Calculated properties

rutile MnF2 (P42/mnm)
functional: SCAN
remark: without LO-TO splitting
highest zone-center phonon: 478 cm-1
measured: highest zone-centre phonon = 480.5 cm⁻¹ (rutile, antiferromagnetic, 5 K, Raman scattering)

2H-molybdenum diselenide
functional: DFT-LDA
static dielectric constant: 14.6
measured: static permittivity = 20 (in the basal plane)

Sr₂ZnSn₂OS₆ (P4̄2₁m, No. 113)
functional: rVV10
formation energy: -1.29 eV/atom

Fe₄O₅ (Cmcm, No. 63)
functional: PBE0
magnetic moment: 0.53 μB/atom

titanium tin carbide MAX phase
functional: r2SCAN meta-GGA
lattice constant a: 3.163 Å
lattice constant c: 13.737 Å
measured: a = 3.16, c = 13.68 Å

Al₂SiO₄(OH)₂ (Pnma, No. 62)
functional: BEEF-vdW
elastic constant C33: 264 GPa
elastic constant C44: 100 GPa
elastic constant C66: 90.8 GPa

C15 ScAl₂
functional: DFT (PBE)
lattice constant a: 7.585 Å
measured: a = 7.58 Å (powder XRD)

Ba₆SbB₃S₁₂ (P2₁/c, No. 14)
functional: r²SCAN+D4
formation energy: -1.65 eV/atom

antimonselite (antimony triselenide)
functional: r²SCANh
remark: without LO-TO splitting
highest zone-center phonon: 242 cm-1
measured: highest zone-centre phonon = 213 cm⁻¹ (at 300 K, by Raman spectroscopy, on a single crystal)

CsCl-type PdIn
functional: optB86b-vdW
volume: 17.5 Å³/atom

LiCu₃TiS₄ (P4̄3m, No. 215)
functional: r2SCAN meta-GGA
calculated least direct gap: 2.13 eV

Li2GeO3 (Cmc21)
functional: HSE06+D3
remark: the highest of several in any direction
LO phonon at Γ: 933 cm⁻¹

zinc-blende copper(I) chloride
functional: r²SCAN+D3
volume: 18.8 Å³/atom
measured: volume = 19.90 Å³/atom (diffraction)

MgAgAs-type ErPdSb
functional: r²SCAN+D4
isotropic shear modulus: 51.1 GPa
isotropic Young's modulus: 131 GPa
isotropic Poisson's ratio: 0.287
elastic constant C11: 163 GPa
elastic constant C12: 72.5 GPa
elastic constant C13: 72.5 GPa
measured: Young's modulus = 123 GPa (half-Heusler, polycrystal, spark plasma sintered, PEM)

Ni₂SiO₄ (nickel orthosilicate) (Fd3̄m, No. 227)
functional: BLYP
lattice constant a: 8.205 Å
measured: a = 8.045 Å (spinel)

rock-salt potassium bromide
functional: RPBE
lattice constant a: 6.924 Å
measured: a = 6.58 Å (rock-salt, powder X-ray diffraction)

alpha-aluminium oxyhydroxide
functional: DFT (PBE)
isotropic shear modulus: 110 GPa
isotropic Young's modulus: 262 GPa
isotropic Poisson's ratio: 0.192
elastic constant C11: 302 GPa
elastic constant C12: 88.9 GPa
elastic constant C13: 64.5 GPa
measured: shear modulus = 117.2 GPa (by Brillouin spectroscopy, on a single crystal)

LaAu (Pnma)
functional: MS2
formation energy: -0.79 eV/atom

ZrB₁₂ (zirconium dodecaboride) (Fm3̄m, No. 225)
functional: optB86b-vdW
elastic constant C33: 434 GPa
elastic constant C44: 252 GPa
elastic constant C66: 252 GPa
measured: C44 = 265 GPa (low-temperature measurement)

cubic pyrochlore Cd₂Re₂O₇
functional: B3LYP
volume: 12.6 Å³/atom
measured: volume = 12.13 Å³/atom (diffraction)

K₂FeGe₃Se₈ (P2₁, No. 4)
functional: vdW-DF-cx
formation energy: -0.50 eV/atom

rutile zinc fluoride
functional: vdW-DF3-opt2
bulk modulus: 108 GPa
measured: bulk modulus = 109.57 GPa (rutile, 298 K, isothermal, Hill average of single-crystal constants, ultrasonic pulse)

KSb (P2₁/c, No. 14)
functional: PBE+D3
lattice constant a: 7.097 Å
lattice constant b: 6.926 Å
lattice constant c: 13.257 Å
cell angle β: 115.24 degrees
measured: a = 7.156, b = 6.917, c = 13.355 Å (diffraction, on the paper's own axes)

YbAgGe (P-62m)
functional: optB86b-vdW
volume: 20.4 Å³/atom
measured: volume = 19.81 Å³/atom (diffraction)

rock-salt CaSe (Fm-3m)
functional: DFT (PBEsol)
isotropic shear modulus: 34.9 GPa
isotropic Young's modulus: 85.5 GPa
isotropic Poisson's ratio: 0.227
elastic constant C11: 118 GPa
elastic constant C12: 18.9 GPa
elastic constant C13: 18.9 GPa

NaCeP₂Se₆ (P2₁/c, No. 14)
functional: RPBE
formation energy: -0.72 eV/atom

Cr5B3 (I4/mcm)
functional: BEEF-vdW
spin moment of Cr: 0.00 μB

rock-salt LaS (Fm-3m)
functional: DFT (PBE)
remark: without LO-TO splitting
highest zone-center phonon: 252 cm-1

CsCl-type CsAu (Pm-3m)
functional: PBE0
calculated least direct gap: 2.59 eV

wurtz-stannite AgCd₂GaS₄
functional: optB88-vdW
calculated least direct gap: 0.94 eV
measured: band gap = 2.15 eV (300 K)

KNb₃O₈ (potassium triniobate) (Cmcm, No. 63)
functional: HSEsol
remark: the highest of several in any direction
LO phonon at Γ: 1041 cm⁻¹

ilmenite (iron(II) titanate)
functional: vdW-DF3-opt2
formation energy: -2.41 eV/atom
measured: formation enthalpy = -1236.6 kJ/mol, or -2.5633 eV/atom (ilmenite, 298 K)